First-principles data

(112̄0) MgZnTe₂ surface (space group P3m1, No. 156), 11.0 Å film / PBEsol / mean distance to the nearest neighbour 2.644 Å / distance between the film's outermost nuclei 9.435 Å / shortest distance between two atoms 2.563 Å
Zr₃TiO₈ (space group I4̄2m, No. 121) / PBEsol / static dielectric constant 42.6
(100) Sr₂HfZrO₆ surface (space group I4/m, No. 87), 5.8 Å film / r2SCAN / ionization potential 5.50 eV
Hf₂ZrTiCl₁₆ (space group P1, No. 1) / rev-vdW-DF2 / energy of mixing from HfZrCl8 and HfTiCl8 in the P-1 structure 0.596 meV/atom
WSSe (space group R3m), sheet, 1 layer / HSEsol / calculated smallest direct gap 2.304 eV [lab value: WSSe (alloy, P63/mmc): optical gap = 1.77 eV (1 layer, micro-photoluminescence peak)]
(112̄0) rosiaite-type calcium metaantimonate surface, 10.5 Å film / PBE+D3 (remark: doubtful: it includes the strain energy of another functional's geometry) / surface energy 1.48 J/m²
tetragonal bismuth(III) oxychloride, nanosheet, 1 layer / HSE06@PBE / calculated band gap 3.78 eV [lab value: BiOCl (P4/nmm): band gap = 3.21 eV (undoped)]
B20 nickel monosilicide, V_Si⁰, 32-atom cell, Ni-rich / SevenNet-l3i5 (machine-learned potential) / formation energy -1.41 eV
Sc₄AlInN₆ (space group C2/m, No. 12) / PET-OMat-S (machine-learned potential) / volume 11.3 Å³ per atom
(101̄0) Hf₂ZrC₃ surface (space group P3̄m1, No. 164), 11.3 Å film / PBEsol / work function 3.86 eV
(100) alpha-PbO2-type tin(IV) oxide surface, 9.6 Å film / PW91 (remark: doubtful: it includes the strain energy of another functional's geometry) / surface energy 1.66 J/m²
WMoGe2Si2 (space group Cmmm), (010) surface, 8.1 Å film / PBE / work function 4.39 eV
PdNi₅ (space group P2/m, No. 10) / MACE-MPA-0 (machine-learned potential) / bulk modulus 203 GPa
NaLi3H4 (space group Pm-3m), neutral Na vacancy, 32-atom cell, from the pure elements / r²SCAN+D3(BJ) / formation energy 3.44 eV
Hf2Ti3N5 (space group I4/mmm), neutral N vacancy (next to 1 Hf and 5 Ti), 50-atom cell, from the pure elements / PET-OMAD-S (machine-learned potential) / formation energy 2.78 eV
PbTe (lead monotelluride) (space group Fm3̄m, No. 225), (110)-oriented surface, 13.5 Å film / RPBE / calculated smallest direct gap 0.868 eV [lab value: bulk PbTe (rocksalt, Fm-3m): smallest direct gap = 0.32 eV (300 K)]
(112̄0) In₃GaAlP₅ surface (space group R3m, No. 160), 8.1 Å film / r2SCAN / surface energy 0.74 J/m²
In2Al2As3Sb (space group R3m) / PBEsol / lattice constant a 4.226 Å / lattice constant c 41.72 Å
Fe₃Co₂, film, in (0001) orientation,, about 8 Å thick ({111} on the underlying cubic axes) / PBE / work function 4.33 eV
zinc-blende SnGe, Al_Sn, 1 in 16 / PBE / substitution energy 0.07 eV
RbKHgO₂ (space group Cmcm, No. 63) / MACE-MPA-0 (machine-learned potential) / volume 24.3 Å³ per atom
MgSiO3 (space group C2/m), (100) surface, 5.2 Å film / HSE06@PBE / electron affinity 3.00 eV
ilmenite-type nickel titanium trioxide / r2SCAN (remark: not the ground state) / largest spin moment on one atom 1.627 μB [lab value: ordered moment = 2.3 μB (for Ni, neutron diffraction)]
zinc-blende AlAs (space group F-43m), neutral Al vacancy, 32-atom cell, Al-rich / SevenNet-0 (machine-learned potential) / formation energy 2.30 eV